DFT results

We ran PET-OMat-S (machine-learned potential) on Nb2AsP in Imm2 and found that its heat of formation is -0.82 eV/atom. In experiments on LiNbO3 (rhombohedral, R3c), the formation enthalpy is -1342 kJ/mol (powder, 298 K, oxide melt solution calorimetry with thermochemical cycle). We ran MACE-MPA-0 (machine-learned potential) on ilmenite-type LiNbO3 and found that its heat of formation is -2.63 eV/atom. When ZrO2 (monoclinic, P21/c) is measured, the formation enthalpy is -263.1 kcal/mol (298 K). We ran GGA-PBEsol on rutile-type ZrO2 in P42/mnm and found that its heat of formation is -3.49 eV/atom. We ran PET-MAD-S 1.6+D3(BJ) (machine-learned potential) on scandium gallium aluminum nitride (Sc4Ga3AlN8) in Cm and found that its heat of formation is -1.42 eV/atom. When Al5PSbAs3 in Cm is calculated with PET-OMat-S (machine-learned potential), the heat of formation is -0.42 eV/atom. We ran PET-OMat-S (machine-learned potential) on NbW3Se4Te4 in Pm (remark: doubtful: it includes the strain energy of another functional's geometry) and found that its heat of formation is -0.35 eV/atom. When a 2D slab of PdPtSTe in R3m (1 layer thick) is calculated with PET-OMat-S (machine-learned potential) (remark: doubtful: it includes the strain energy of another functional's geometry), the heat of formation is -0.20 eV/atom. When a 2D slab of InSbSeTe2 in R3m (1 layer thick) is calculated with MACE-MPA-0+D3(BJ) (machine-learned potential), the heat of formation is -0.19 eV/atom.